Calculations on a film with its surfaces parallel to the (001) planes of MgSiO3 (approximately 7 Å thick) with WC yield a conduction band minimum below the vacuum level of 3.4 eV.
With optB88-vdW, we obtain for the (11-20) surface of TlBiSeTe (R3m) (8.7 Å film) a conduction band minimum below the vacuum level of 3.9 eV.
Calculations on the (010) surface of Mg4ZnO5 (Immm) (8.4 Å film) with HSE06@PBE yield a conduction band minimum below the vacuum level of 1.8 eV.
Calculations on a neutral Se vacancy (site 2 of 3) in a sheet of Sb2Se3 (30-atom cell) with PBE yield a conduction band minimum below the vacuum level of 4.4 eV.
Calculations on the (11-20) surface plane of Hg2SSe (P3m1, trigonal) (4.3 Å thick film) with HSEsol yield a conduction band minimum below the vacuum level of 3.8 eV.
With HSE06@PBE, we obtain for the (11-20) surface plane of K4HgP2 (R-3m, rhombohedral) (5.6 Å thick film) a conduction band minimum below the vacuum level of 1.4 eV.
Calculations on the (11-20) surface plane of GaAl2P3 (P3m1, trigonal) (7.8 Å thick film) with WC yield a conduction band minimum below the vacuum level of 4.3 eV.
Calculations on the (11-20) surface plane of Ga3As2Sb (P3m1, trigonal) (6.2 Å thick film) with PBE+D3(BJ) yield a conduction band minimum below the vacuum level of 4.7 eV.
With PBE, we obtain for the (11-20) surface of ScZnAlO4 (R3m) (4.8 Å film) a conduction band minimum below the vacuum level of 2.6 eV.
Calculations on the (100) surface plane of GeTiO4 (P-42_1m, tetragonal) (4.6 Å thick film) with PBE yield a conduction band minimum below the vacuum level of 5.2 eV.
Calculations on a film with its surfaces parallel to the (110) planes of TiSnS4 (≈8-Å-thick layer, indices in the ordered crystal's lattice basis) with LDA yield a conduction band minimum below the vacuum level of 5.6 eV.
With r2SCAN, we obtain for the (111) surface plane of Cs2SnI6 double perovskite (13.9 Å thick film) a conduction band minimum below the vacuum level of 5.3 eV.
Calculations on the (11-20) surface plane of Zn5S3Se2 (R3m, rhombohedral) (3.9 Å thick film) with LDA yield a conduction band minimum below the vacuum level of 2.8 eV.
With PBEsol, we obtain for the (110) surface of zinc-blende ZnS (F-43m) (3.8 Å film) a conduction band minimum below the vacuum level of 3.3 eV. Experimentally, it has an electron affinity of 3.8 eV ((110) face, photoemission ionisation energy minus band gap).
With LDA, we obtain for the (110) surface plane of zinc-blende SiGe (15.7 Å thick hydrogen-passivated film) a conduction band minimum below the vacuum level of 3.8 eV.
Calculations on an ultrathin sheet of InS (P-6m2, hexagonal) (2-layer stack) with r2SCAN+D3(BJ) yield a conduction band minimum below the vacuum level of 4.5 eV.